crystal	symmetry	case	experimental value	method	remark	result
In1 O7 Sc1 Si2	No. 5	at 6 GPa	-	HSE06	-	calculated band gap 5.68 eV
Au1 Hg1	No. 194	-	-	PBE	without LO-TO splitting	highest zone-center phonon frequency 157 cm⁻¹
alpha-WO3	No. 129	-1% biaxial strain in the (001) plane	unstrained WO3 (P21/c): electron mass = 0.9 m_e (298 K, approximate value)	PBEsol	doubtful	mean electron effective mass 0.24 electron masses
ordered SrZr0.5Hf0.5O3	No. 38	-	-	MACE-MPA-0+D3(BJ) (machine-learned potential)	-	volume 14.3 Å³ per atom
Cl6 Cs1 K1 Te1	No. 216	-	-	PET-MAD-S 1.6 (machine-learned potential)	without LO-TO splitting	highest zone-center phonon frequency 287 cm⁻¹
Si	-	-	band gap = 1.12 eV (diamond cubic, 300 K, absorptance spectroscopy with Tauc analysis)	HSE06	-	calculated band gap 1.21 eV
Ga4 N3 Sb1	No. 215	-	-	GFN1-xTB (tight binding)	-	volume 16.3 Å³ per atom
Cl2 I1 K3	No. 187	at 2 GPa	-	LDA	-	hole mass (harmonic mean over directions) 0.844 m_e